First-principles data

crystal, space group, system, method, remark, result, experiment
Cd6Se5Te, "Cm, #8", +2.25% biaxial strain in the (010) plane, DFT-r2SCAN, -, lattice constant a 23.31 Å; lattice constant b 4.294 Å; lattice constant c 7.332 Å; density 5.418 g/cm³; mean distance to the nearest neighbour 2.690 Å; shortest distance from Cd to its first shell of neighbours 2.667 Å, -
cubic germanium monosulfide, "Fm-3m, #225", -, PET-MAD-S 1.6 (machine-learned potential), -, bulk modulus 56 GPa, "GeS (alpha-SnS type, Pnma): bulk modulus = 40.7 GPa"
1T-HfS2, P-3m1, -, DFT-HSE06, -, calculated band gap 1.64 eV, "band gap = 2.02 eV (300 K, transmittance and thermoreflectance)"
W4S7Se, "P3m1, #156", -, GFN1-xTB (tight binding), -, calculated smallest direct gap 1.493 eV, -
MgHgO2, "Pmn21, #31", -, DFT-PBEsol, -, volume 14.3 Å³ per atom, -
wurtzite CuCl, P63mc, -0.8% uniaxial strain along [1-100], DFT (LDA), -, hole mass (harmonic mean over directions) 0.707 m_e, "unstrained CuCl (F-43m): hole mass = 1.8 m_e (from exciton reduced and total masses, exciton spectroscopy)"
Pb6SeTe5, P2/m, -, PET-MAD-S 1.6 (machine-learned potential), -, volume 34.2 Å³ per atom, -
silica, "I4/mmm, #139", +1.5% biaxial strain in the (001) plane, DFT-r2SCAN, -, volume 17.7 Å³ per atom, unstrained SiO2 (P3221): volume = 13.03 Å³/atom (diffraction)
lead metastannate, "R32, #155", -, HSE06@PBE, -, calculated band gap 2.52 eV, "PbSnO3 (Fd-3m): band gap = 2.8 eV (powder, UV-vis diffuse reflectance)"
TaHfSe4, "P-6m2, #187", -, vdW-DF-cx, -, volume 22.3 Å³ per atom, -
Li4Co3OF8, Cm, "+2% biaxial strain in the (100) plane, other dimensions held", DFT-PBEsol, doubtful: the gap is so narrow that the bands may be inverted, mean electron mass 6.79 electron masses, -
NbAg7, "Im-3m, #229", -, PET-MAD-S 1.6 (machine-learned potential), -, lowest optical phonon at the zone centre (negative if imaginary) -49.41 cm⁻¹, -
PbSi3C3Sn, "Pmm2, #25", -, LAK, -, density of states within about 0.2 eV of the Fermi level 0.147 states/eV per atom, -
CoNi4Si10, "R-3m, #166", "+2.4% biaxial strain in the (0001) plane, other dimensions held", BLYP, -, density of states within about 0.4 eV of the Fermi level 0.242 states/eV per atom, -
manganese metagermanate ilmenite, -, -, rev-vdW-DF2+U, -, mean electron mass 0.31 electron masses, -
GeSb2S4, -, "2D sheet, +0.5% biaxial strain in its plane", DFT-PBEsol, doubtful, electron affinity 5.06 eV, -
IrAg2CuAl2, "P-4m2, #115", at 8 GPa, DFT-PBEsol, -, density of states within about 0.2 eV of the Fermi level 0.326 states/eV per atom, -
Co2NiAl4, "Cm, #8", -, DFT (LDA), -, density of states within about 0.2 eV of the Fermi level 0.589 states/eV per atom; spin polarisation near the Fermi level -7.68 %; largest spin moment on one atom 0.239 μB, -
HfNbO4, "Pmmn, #59", +0.5% biaxial strain in the (001) plane, PET-OMAD-S (machine-learned potential), -, volume 10.6 Å³ per atom, -
InSc3O6, "Cm, #8", -, DFT-PBEsol, -, energy of formation -3.08 eV per atom, -
Ga4PAs2Sb, "P3m1, #156", -, DFT (LDA), -, calculated band gap 0.00 eV, -
Li2ClBr, "R-3m, #166", -, HSE06@PBE, -, calculated smallest direct gap 6.120 eV, -
ReAg2Cl6, "R-3, #148", -0.8% biaxial strain in the (0001) plane, HSE06@PBE, -, net moment 0.33 μB per atom, -
BiVSe4, "P-6m2, #187", +4.5% shear strain between [11-20] and [0001], DFT (LDA), -, calculated band gap 0.00 eV, -